Task: estimate the r²SCAN+D3 result for Tb3Fe5O12 (Ia-3d) (remark: 4f moments left out).
Answer: net magnetic moment 0.25 μB per atom
Experimentally, it has a saturation moment per atom of 0.91 μB (garnet).

Task: estimate the r²SCAN0 result for Ti3SiC2 (P63/mmc).
Answer: net magnetic moment 0.07 μB per atom

Q: What does SCAN give for CrSb2 (Pnnm) (remark: in its own antiferromagnetic order)?
A: The net magnetic moment is 0.00 μB per atom.
In experiments on CrSb2 (I4/mcm), the saturation moment per atom is 0.4 μB (saturation moment).

Task: estimate the BEEF-vdW result for europium oxysulfate (C2/c).
Answer: net magnetic moment 1.33 μB per atom

Task: estimate the optB88-vdW result for Mn2ZnAs2 (P-3m1) (remark: in its own antiferromagnetic order).
Answer: net magnetic moment 0.00 μB per atom

Q: What does PBE+U give for rock-salt vanadium nitride (remark: in its own antiferromagnetic order)?
A: The net magnetic moment is 0.00 μB per atom.

Q: What does PBE+U give for nickel orthotellurate (R3)?
A: The net magnetic moment is 0.20 μB per atom.

Task: estimate the DFT-PBE result for A15 V3Sn (Pm-3n).
Answer: net magnetic moment 0.00 μB per atom